First-principles data

NiIr₅ [P4/mmm, tetragonal] / SevenNet-0 (machine-learned potential) / volume: 13.9 A^3/atom
AlIrTiMg [F4̄3m, cubic] / SCAN+rVV10 / volume: 14.7 A^3/atom
SiC [P4₂/mnm, tetragonal] / HSE06 / volume: 10.7 A^3/atom; vs experiment: SiC (R3m): volume = 10.33 Å³/atom (diffraction)
NbOs3 [Pm-3m] / HSE06 / volume: 14.7 A^3/atom
Hg₃Se₂Te [C2, monoclinic] / PBEsol / volume: 27.1 A^3/atom
SnBa₂S₃ [C2/c, monoclinic] / PET-OMAD-S (machine-learned potential) / volume: 29.7 A^3/atom
Pb₃Ru₅ [Cmmm, orthorhombic] / r2SCAN / volume: 17.2 A^3/atom
Zn₄BeMgS₆ [P3m1, trigonal] / MS0 / volume: 19.3 A^3/atom
SnGaCo [F4̄3m, cubic] / r2SCAN / volume: 16.9 A^3/atom
Pd [Fm3̄m, cubic], under uniaxial strain of +0.8% in the [111] direction / r2SCAN / volume: 15.0 A^3/atom; vs experiment: unstrained Pd (Fm-3m): volume = 14.75 Å³/atom (diffraction)
tetragonal GaAgS₂, under uniaxial strain of +2.4% in the [110] direction / MACE-MPA-0 (machine-learned potential) / volume: 22.4 A^3/atom; vs experiment: unstrained GaAgS2 (I-42d): volume = 21.15 Å³/atom (diffraction)
PbFeMn₂ [P4/mmm, tetragonal] / r2SCAN (remark: doubtful) / volume: 16.9 A^3/atom
Al₃CoY₂ [Cm, monoclinic] / PBEsol / volume: 19.3 A^3/atom
Zn₄CaSi₃ [P4/mmm, tetragonal] / PBEsol / volume: 17.1 A^3/atom
Sr4TiSnO8 [C2/m] / rigid-ion Morse (force field) (remark: doubtful) / volume: 14.4 A^3/atom
SnSi₃Ge₆ [Cm, monoclinic] / HSE06 / volume: 23.1 A^3/atom
TiCu₄S₄ [I4̄2m, tetragonal] / PET-OMAD-S (machine-learned potential) / volume: 16.7 A^3/atom
Co₅Mn [P6̄2m, hexagonal] / PBEsol (remark: doubtful) / volume: 10.2 A^3/atom
GaNb₂C MAX phase [P6₃/mmc, hexagonal] / r2SCAN / volume: 14.4 A^3/atom
CdLi₂SiSe₂STe [Cm, monoclinic] / r2SCAN / volume: 24.5 A^3/atom
SnPb₃S₄ [C2/m, monoclinic], +1.5% (001) biaxial strain / optPBE-vdW / volume: 27.5 A^3/atom
SnGaCu [P4/nmm, tetragonal] / r2SCAN / volume: 19.0 A^3/atom
Cu3AsSe4 [P-43m] / PET-OMat-S (machine-learned potential) / volume: 22.1 A^3/atom
In2Ga5Sb7 [I-4m2] / PBEsol / volume: 30.2 A^3/atom